Calculated properties

Formula, Symmetry, Case, experiment, Method, Remark, Result
Sc₃Ru₂Ir, P4/mmm, -, -, DFT (r2SCAN), -, "DOS within ~0.2 eV of EF 0.533 states/eV per atom; ħω_p,c 6.579 eV; bulk resistivity × MFP, directional mean 8.571 10⁻¹⁶ Ω m²; in-plane ρλ product 8.370 10⁻¹⁶ Ω m²; product of resistivity and electron mean free path along the c direction 9.005 10⁻¹⁶ Ω m²"
NiO2F, C2221, -, -, PET-OMat-S (machine-learned potential), -, GH 30.17 GPa; modulus of elasticity (Hill average) 78.50 GPa; VRH Poisson's ratio 0.301; longitudinal wave velocity of the polycrystalline aggregate 5.000 km/s; isotropic aggregate VS 2.668 km/s; elastic-constant Debye temperature TD 402.2 K
HfZr₃Hg₂, P4mm, lattice fixed to that of HfZr₃Pt₂, -, DFT (PBEsol), without LO-TO splitting, top zone-centre optical mode 234 1/cm
Ga₃AlN₄, Amm2, uniaxial [001] strain of +1.5%, "Ga3AlN4 (alloy, P63mc): band gap = 3.95 eV (film, 106 nm, 300 K, spectroscopic ellipsometry)", DD-PBE0, -, theoretical smallest direct gap 3.575 eV
cesium dichlorobromide, R3̄m, -, -, evGW0@r2SCAN, -, theoretical smallest direct gap 5.929 eV
Sr₂Ag₂S₂Se, C2/m, -, -, DFT (r2SCAN), -, average electron effective mass 0.28 m_e
Nb₆CN₅, P3̄1m, -, -, HSE12, -, theoretical band-gap energy 0.00 eV
Hf₂VAu, P4/mmm, -, -, DFT (PBEsol), -, bulk modulus B0 149 GPa
β-gallium oxide, -, "(001) biaxial strain, ε = -3%", "Ga2O3 (C2/m): highest zone-centre phonon = 767 cm⁻¹ (at room temperature, by Raman scattering, on a single crystal)", DFT (PBEsol), without LO-TO splitting, top zone-centre optical mode 746 1/cm
Cd₃Se₂Te, C2, -, -, DFT (r2SCAN), without LO-TO splitting, top zone-centre optical mode 185 1/cm
AlGaO₂Cl₂, Pmm2, lattice fixed to that of AlInO₂Cl₂, -, rVV10, -, theoretical smallest direct gap 3.456 eV
lithium fluorosulfonate, C2/m, "(001) biaxial strain, ε = -0.75%", -, r2SCAN+D3(BJ), -, theoretical band-gap energy 6.93 eV
Hf₂WN₃, Immm, -, -, hybrid DFT (HSE06), -, E_form -1.12 eV/atom
BaAu₂BAs, I4mm, lattice fixed to that of BaIr₂BAs, -, DFT (PBEsol), -, "DOS within ~0.2 eV of EF 0.506 states/eV per atom; direction-averaged Drude plasma frequency 4.129 eV; intraband plasma energy for polarisation parallel to the basal plane 4.377 eV; ħω_p,c 3.582 eV; bulk resistivity × MFP, directional mean 14.51 10⁻¹⁶ Ω m²; in-plane ρλ product 12.96 10⁻¹⁶ Ω m²"
CaPbS₂, C2/m, -, -, MS1, -, E_form -1.38 eV/atom
SrRu₃Ga₂, P6/mmm, -, -, DFT (LDA), -, magnetization M 0.00 μ_B/atom
NiAl₄Si, P4/mmm, -, -, PET-OMat-S (machine-learned potential), without LO-TO splitting, top zone-centre optical mode 327 1/cm
LaAgTe, P4/nmm, +1.5% uniaxial strain along [100], -, DFT (r2SCAN), -, lowest q = 0 optical phonon frequency ν_opt (minus sign if imaginary) 32.49 1/cm
AcCuSO6, P312, -, -, DFT (PBEsol), -, elastic modulus C44 61.46 GPa; maximum local spin moment 0.866 μ_B; VRH Poisson's ratio 0.334; longitudinal wave velocity of the polycrystalline aggregate 5.899 km/s; isotropic aggregate VS 2.942 km/s; elastic-constant Debye temperature TD 428.1 K
TiFeCoSi, F4̄3m, -, -, vdW-DF, -, DOS within ~0.2 eV of EF 0.494 states/eV per atom; avg. Fermi velocity vF 2.214 10⁵ m/s; spin polarisation in the vicinity of the Fermi level 98.73 %; maximum local spin moment 0.591 μ_B
LaAlWO₆, P312, -, -, LAK, -, average electron effective mass 1.28 m_e
double perovskite Ba₂ScNbO₆, -, pressure: 4 GPa, -, PBE0, -, theoretical smallest direct gap 5.014 eV
Hg₂SeS, C2/m, -, -, hybrid DFT (HSE06), without LO-TO splitting, top zone-centre optical mode 338 1/cm
Co₂CuAl₃, Cmmm, -, -, DFT (PBEsol), -, bulk modulus B0 171 GPa
RbBaSrO6I, R3, -, -, DFT (r2SCAN), doubtful, direction-averaged hole mass mh (harmonic mean) 2.790 m_e
Sn₂Mo₂CGe₃, Pmm2, -, -, hybrid DFT (HSE06), doubtful: it relaxed to a cell whose proportions differ from the given one's by over 8%, E_form 0.76 eV/atom
Fr₂CaCl₄, I4/mmm, -, -, DFT (r2SCAN), -, V/N 36.9 Å³/atom
GaBP₂, P3m1, "(0001) biaxial strain, ε = -3%", -, HSE12s, -, theoretical band-gap energy 0.48 eV
Hg₃Zn₃SeTe₅, P3m1, -, -, PET-MAD-S 1.6 (machine-learned potential), without LO-TO splitting, top zone-centre optical mode 193 1/cm
CdSnTeO₆, P312, lattice fixed to that of CdGeTeO₆, -, DFT (r2SCAN), without LO-TO splitting, top zone-centre optical mode 739 1/cm
Cu4AlGaS6, Cm, "+2.4% biaxial strain in the (001) plane, other dimensions held", -, HISS, -, theoretical band-gap energy 0.00 eV
Sr₆Se₃TeS₂, C2/m, -, -, mBJ, doubtful, average electron effective mass 0.46 m_e